Calculated properties

mawsonite Cu₆Fe₂SnS₈ | DFT-r2SCAN | cell volume per atom: 17.9 Å^3/atom; vs experiment: volume = 18.22 Å³/atom (diffraction)
K₃Mn₂O₈ in R-3m, #166 | DFT-r2SCAN | cell volume per atom: 15.4 Å^3/atom
BeTe0.754Se0.246 in F-43m, random alloy | DFT-r2SCAN | cell volume per atom: 21.2 Å^3/atom
TiSn₃O₈ in Immm, #71 | DFT-r2SCAN | cell volume per atom: 11.7 Å^3/atom
NaAg₂RuBr₈ in P2/m, #10 | r2SCAN+rVV10 | cell volume per atom: 26.8 Å^3/atom
Sb₂Si₃O₉ in P6₃/m, #176 | r2SCAN+rVV10 | cell volume per atom: 13.4 Å^3/atom
Ta₂Mo₂C₃ in C2/m, #12 | DFT-r2SCAN | cell volume per atom: 11.9 Å^3/atom
Ca₂Co in C2/m, #12 | r2SCAN+rVV10 | cell volume per atom: 29.9 Å^3/atom